Within MACE-MPA-0 (machine-learned potential), Al₂GaP₃ in I-4m2, tetragonal (under biaxial strain of -2% in the (100) plane) is found to have a volume of 20.3 A^3/atom. Li2SnO3 in C2/c was studied in PET-OMat-S (machine-learned potential), where its volume equals 10.1 A^3/atom. rock salt AgBr in Fm-3m, cubic (under biaxial strain of -1% in the (111) plane) was studied in GFN1-xTB (tight binding), where its volume equals 25.0 A^3/atom. When unstrained AgBr (Fm-3m) is measured, the volume is 24.07 Å³/atom (diffraction). Bi₂S₃ in R-3m, rhombohedral was studied in LDA, where its volume equals 24.7 A^3/atom. Experiment gives Bi2S3 (Pnma) a volume of 24.91 Å³/atom (diffraction). Within PBEsol, GeC in Cm, monoclinic (-1.2% uniaxial strain parallel to [010]) is found to have a volume of 12.2 A^3/atom. Within PET-OMat-S (machine-learned potential), PbGeSb2TeSe4 in Cm is found to have a volume of 30.3 A^3/atom. Within MACE-MPA-0 (machine-learned potential), ordered Cd₀.₇₅Hg₀.₂₅S₀.₂₅Te₀.₇₅ in R3m, rhombohedral is found to have a volume of 33.9 A^3/atom. Within PBE, MnGa4 in Im-3m (+3% uniaxial strain along [111]) is found to have a volume of 18.0 A^3/atom.